{"formula": "L12 MnNi3", "sg": "Pm-3m, no. 221", "experiment": "ordered moment 3.18 μB (for Mn, ordered alloy, average Mn moment)", "xc": "TPSS", "density of states within about 0.2 eV of the Fermi level [states/eV per atom]": 0.840, "spin polarisation near the Fermi level [%]": 1.44, "largest spin moment on one atom [μB]": 3.270}
{"formula": "TiSb", "sg": "F-43m, no. 216", "experiment": "TiSb (P63/mmc): volume 22.91 Å³/atom (diffraction)", "xc": "DFT (PBE)", "volume [Å³ per atom]": 30.6}
{"formula": "Mg14AgSb", "sg": "P-6m2, no. 187", "case": "-2% uniaxial strain along [0001]", "xc": "DFT (PBEsol)", "remark": "doubtful", "energy relative to the unstrained cell [meV/atom]": 2.254}
{"formula": "NbAs", "sg": "P63/mmc, no. 194", "experiment": "NbAs (I41md): volume 17.39 Å³/atom (diffraction)", "xc": "CHGNet 0.3.0 (machine-learned potential)", "volume [Å³ per atom]": 18.1}
{"formula": "BiNbSe4", "case": "isolated sheet, -0.75% uniaxial strain in its plane, at right angles to a shortest lattice vector", "xc": "DFT-LDA", "lattice constant a [Å]": 3.684, "lattice constant b [Å]": 6.804, "mean distance to the nearest neighbour [Å]": 2.609, "height between the outermost atoms [Å]": 3.210, "shortest distance from Bi to its first shell of neighbours [Å]": 2.827, "longest distance from Bi to its first shell of neighbours [Å]": 2.830}
{"formula": "ordered Sn0.25Si0.25Ge0.5", "sg": "I-42d, no. 122", "case": "+2% uniaxial strain along [001], other dimensions held", "xc": "DFT (PBE)", "lowest optical phonon at the zone centre (negative if imaginary) [cm⁻¹]": 66.17}
{"formula": "TiAl12", "sg": "Im-3, no. 204", "xc": "SevenNet-0 (machine-learned potential)", "remark": "without LO-TO splitting", "top optical phonon [cm⁻¹]": 273}
{"formula": "NaSb", "sg": "P21/c, no. 14", "experiment": "a = 6.8, b = 6.34, c = 12.48 Å (experimental cell quoted from Crystal Structures 1, on the paper's own axes), density 4.03 g/cm³ (monoclinic, calculated from crystal structure)", "xc": "DFT (PBEsol)", "lattice constant a [Å]": 6.700, "lattice constant b [Å]": 6.328, "lattice constant c [Å]": 12.34, "density [g/cm³]": 4.138, "mean distance to the nearest neighbour [Å]": 3.035, "β of the conventional cell [°]": 117.3}
{"formula": "Li2TaNbS6", "sg": "R3", "case": "-1% biaxial strain in the (0001) plane", "xc": "DFT (PBE)", "hole mass (harmonic mean over directions) [m_e]": 0.687, "energy relative to the unstrained cell [meV/atom]": 1.263, "mean in-plane stress, positive in tension [GPa]": -0.962}
{"formula": "In2Ga2Al3Sb7", "sg": "I-4m2, no. 119", "xc": "DFT (r2SCAN)", "volume [Å³ per atom]": 30.9}
{"formula": "ordered AuCl0.5Br0.5", "sg": "I41md, no. 109", "case": "-1.2% biaxial strain in the (001) plane", "xc": "PBE0@PBE", "calculated band gap [eV]": 3.69}
{"formula": "Sr2NiMoO6", "sg": "I4/m, no. 87", "experiment": "volume 12.16 Å³/atom (diffraction)", "xc": "DFT (PBEsol)", "volume [Å³ per atom]": 11.9}
{"formula": "ordered PbS0.8Se0.2", "sg": "I4/mmm, no. 139", "case": "at 6 GPa", "xc": "DFT-LDA", "change in volume [%]": -7.865}
{"formula": "SrLa2Cu2O6", "sg": "I4/mmm, no. 139", "xc": "DFT (PBE)", "volume [Å³ per atom]": 13.8}
{"formula": "InAlSb2", "sg": "P3m1", "xc": "DFT (PBEsol)", "calculated band gap [eV]": 0.27}
{"formula": "HfSiC2", "sg": "P3m1, no. 156", "xc": "DFT (PBE)", "hole mass (harmonic mean over directions) [m_e]": 0.550}
{"formula": "ordered PbZr0.5Ti0.5O3", "sg": "Pmm2, no. 25", "case": "started as Pm", "xc": "DFT (r2SCAN)", "energy relative to the Pmm2 structure [meV/atom]": 0.00}
{"formula": "tetragonal perovskite PbTiO3", "case": "+2% biaxial strain in the (001) plane, other dimensions held", "xc": "PET-OMat-S (machine-learned potential)", "energy relative to the unstrained cell [meV/atom]": 8.517, "mean in-plane stress, positive in tension [GPa]": 4.572}
{"formula": "Rb2AuCuO4", "sg": "Amm2", "xc": "DFT (PBEsol)", "volume [Å³ per atom]": 20.5}
{"formula": "Mg2CdZnO4", "sg": "P4/mmm", "case": "-1% biaxial strain in the (110) plane", "xc": "HSE06@PBE", "calculated smallest direct gap [eV]": 3.921}
{"formula": "VNbCN", "sg": "P3m1, no. 156", "case": "+3% biaxial strain in the (11-20) plane, other dimensions held", "xc": "r2SCAN+rVV10", "density of states within about 0.2 eV of the Fermi level [states/eV per atom]": 0.540, "mean Fermi velocity [10⁵ m/s]": 3.256}
{"formula": "HfSi5N8", "sg": "R-3m", "xc": "GFN1-xTB (tight binding)", "elastic Debye temperature [K]": 829.4}
{"formula": "AlSiGeTaO8", "sg": "I-4m2, no. 119", "case": "-0.5% biaxial strain in the (001) plane", "xc": "DFT (r2SCAN)", "strain normal to the (001) plane [%]": 0.379}
{"formula": "YAg2B2C", "sg": "I4/mmm, no. 139", "xc": "PET-OMat-S (machine-learned potential)", "bulk modulus [GPa]": 129}
{"formula": "LuYAl2O6", "sg": "P4/mmm, no. 123", "case": "at 6 GPa", "xc": "DFT (r2SCAN)", "calculated band gap [eV]": 3.52}
{"formula": "ordered Si2.5Ge0.5C2", "sg": "R3m, no. 160", "xc": "r2SCAN+rVV10", "remark": "doubtful: it includes the strain energy of another functional's geometry", "energy of formation [eV per atom]": -0.05}
{"formula": "Si3Ge2Sn", "sg": "Imm2, no. 44", "case": "+1.2% biaxial strain in the (001) plane", "xc": "DFT (PBEsol)", "calculated band gap [eV]": 0.00}
{"formula": "NbP", "sg": "I41md, no. 109", "case": "-3% uniaxial strain along [110]", "xc": "DFT (PBEsol)", "mean transverse strain [%]": 0.788}
{"formula": "ScBN2", "sg": "Pmma, no. 51", "xc": "DFT-LDA", "remark": "doubtful: it includes the strain energy of another functional's geometry", "energy of formation [eV per atom]": -1.36}
{"formula": "rock-salt TlBr", "sg": "Fm-3m", "case": "+1.2% uniaxial strain along [001]", "experiment": "unstrained TlBr (Pm-3m): volume 31.52 Å³/atom (diffraction)", "xc": "DFT (PBE)", "volume [Å³ per atom]": 39.1}
{"formula": "TaSiC2", "sg": "P3m1", "case": "+3% biaxial strain in the (0001) plane", "xc": "PBE+SOC", "density of states within about 0.4 eV of the Fermi level [states/eV per atom]": 0.279}
{"formula": "Nb2Mo4IrPt", "sg": "Pm, no. 6", "case": "-1.6% uniaxial strain along [010]", "xc": "PET-OMAD-S (machine-learned potential)", "volume [Å³ per atom]": 15.6}